When V_{Te}^{0} (site 2 of 2) in Y8CGe3Te4 (space group R-3m) (32-atom cell) is calculated with HSE (remark: doubtful: the moment doesn't fit the electron count, so bands are partly filled on this k-mesh), the calculated E_LUMO − E_HOMO is 0.000 eV, the total magnetization of the cell is 1 μB and the highest spin moment of any atom is 0.035 μB.
We ran PBEsol+D3(BJ) on a (11-20)-oriented surface of indium gold antimonide InAuSb2 (space group P3m1) (6.4 Å film) (remark: doubtful: it includes the strain energy of another functional's geometry) and found that its surface energy is 0.54 J/m^2.
We ran HSE on a (100)-oriented surface of cerium palladium silicide CePd2Si2 (space group I4/mmm) (4.1 Å film) and found that its calculated energy gap is 0.00 eV. Experiment gives bulk CePd2Si2 (I4/mmm) a band gap of 0 eV (a metal, no gap).
When sodium tetrabromogallate (space group Pnma) is calculated with HSE, the calculated largest spacing between adjacent energy levels near the Fermi level is 4.903 eV and the calculated E_LUMO − E_HOMO is 4.903 eV.
When a neutral B interstitial in Ta3W2Mo2P7 (space group P3m1) (42-atom cell) is calculated with HISS, the DOS within ~0.4 eV of EF is 0.303 states/eV per atom.
When V_{Hf}^{0} (site 1 of 3) in Hf5TiC2N4 (space group P-3m1) (36-atom cell) is calculated with GGA-PBEsol, the DOS within ~0.4 eV of EF is 0.218 states/eV per atom.
We ran r²SCAN on Ca2CdPSb (space group Cmc21) and found that its orientationally averaged effective hole mass (harmonic average) is 0.459 m₀ and its median photon energy of the optical transitions is 3.547 eV.
We ran HSE on Mo_{Nb} in WC-type niobium nitride (1 in 18) and found that its DOS within ~0.4 eV of EF is 0.065 states/eV per atom.
When N_{i}^{0} in strontium palladium rhodium germanide SrPdRhGe2 (space group P4/nmm) (30-atom cell) is calculated with rev-vdW-DF2, the DOS within ~0.4 eV of EF is 0.395 states/eV per atom.
We ran GGA-PBEsol on the Ga5P2As2Sb(100) surface (space group C2) (4.5 Å film) and found that its surface energy is 1.15 J/m^2.
When a (10-10)-oriented surface of Y6GaSn2 intermetallic (space group P-62m) (21.3 Å film) is calculated with GGA-PBEsol, the work function is 3.12 eV.
We ran HSE06@PBE on the rhombohedral KO3I(11-20) surface (12.3 Å film) and found that its IP is 6.81 eV.
We ran HISS on the AgPS(100) surface (space group Pnma) (11.8 Å film) (remark: doubtful: it includes the strain energy of another functional's geometry) and found that its surface energy is 0.23 J/m^2.
When a (001)-oriented surface of sodium lithium iridium oxide Na2Li2IrO4 (space group C2/m) (18.0 Å film) is calculated with r2SCAN+rVV10 (remark: doubtful: it includes the strain energy of another functional's geometry), the surface energy is 0.57 J/m^2.
When Pb substituting for Zr in Hf3Zr3NbN8 (space group R-3m) (1 in 6) is calculated with r²SCAN, the DOS within ~0.4 eV of EF is 0.258 states/eV per atom.
We ran r²SCAN on CaCu2Au2Al8 intermetallic (space group C2/m) and found that its DOS within ~0.4 eV of EF is 0.217 states/eV per atom.